When Ag2HgSnTeSe3 (P1, triclinic) is calculated with r2SCANh, the calculated least direct gap is 0.57 eV, the density is 6.34 g/cm³ and the energy above competing phases is 3 meV/atom.

Measurements on CuInSeS (alloy, I-42d) find a band gap of 1.2 eV. We ran HSE06 on CuInSeS (Cc, monoclinic) and found that its calculated least direct gap is 1.01 eV.

When the strontium bismuth oxide SrBi2O4 (C2/m, monoclinic) is calculated with HSE06, the calculated least direct gap is 3.82 eV.

When NaCaMgFeSi4O12 (C2) is calculated with r2SCAN+U, the calculated least direct gap is 3.14 eV.

When Bi4O7 (P-1) is measured, the band gap is 1.82 eV (powder, UV-vis diffuse reflectance). When the bismuth oxide Bi4O7 (P-1, triclinic) is calculated with HSEsol, the calculated least direct gap is 2.50 eV, the density is 9.45 g/cm³ and the energy above competing phases is -13 meV/atom.

We ran HSE06 on the calcium samarium gallium oxide CaSmGa3O7 (Cmm2, orthorhombic) (remark: 4f levels left out) and found that its calculated least direct gap is 4.95 eV.

We ran r2SCANh on huntite-type YGa3(BO3)4 (R32, rhombohedral) and found that its calculated least direct gap is 6.85 eV, its calculated band gap with spin-orbit coupling is 6.61 eV, its density is 4.66 g/cm³ and its energy above competing phases is 5 meV/atom.

When 2H-YCuO2 is calculated with HSE06, the calculated least direct gap is 4.06 eV.

Experimentally, Gd2O3 (C2/m) has an optical gap of 5.1 eV (roughly, at an unstated temperature, by electron energy-loss spectroscopy, on a thinned polycrystal). We ran HSE06 on Gd2O3 (Ia-3) and found that its calculated least direct gap is 5.18 eV.

When SnS (Pnma) is measured, the smallest direct gap is 1.28 eV (orthorhombic puckered-layer (Pmcn), 300 K, polarized reflection/transmission). We ran HSE06 on α-SnS (Pnma, orthorhombic) and found that its calculated least direct gap is 1.48 eV.

Measurements on La2Hf2O7 (Fd-3m) find a density of 7.84 g/cm³ (pyrochlore). We ran HSEsol on pyrochlore La2Hf2O7 and found that its calculated least direct gap is 5.86 eV, its density is 8.14 g/cm³ and its energy above competing phases is -69 meV/atom.

When Zn2GeSiN4 (Pmn21) is calculated with HSE06, the calculated least direct gap is 3.52 eV, the calculated band gap with spin-orbit coupling is 3.49 eV, the density is 5.53 g/cm³ and the energy above competing phases is 41 meV/atom.

We ran HSE06 on Ag2HgSiTe4 (I-4) and found that its calculated least direct gap is 1.17 eV and its calculated band gap with spin-orbit coupling is 0.90 eV.

When stannite CuZn2GaSe4 is calculated with HSE06, the calculated least direct gap is 1.76 eV, the calculated band gap with spin-orbit coupling is 1.68 eV, the density is 5.31 g/cm³ and the energy above competing phases is 3 meV/atom.

We ran HSE06 on LiTl(CN)4 (P-43m) and found that its calculated least direct gap is 7.92 eV, its density is 2.21 g/cm³ and its energy above competing phases is 541 meV/atom.

We ran HSE06 on Gd2O2Te (I4/mmm, tetragonal) and found that its calculated least direct gap is 3.00 eV and its calculated band gap with spin-orbit coupling is 1.96 eV.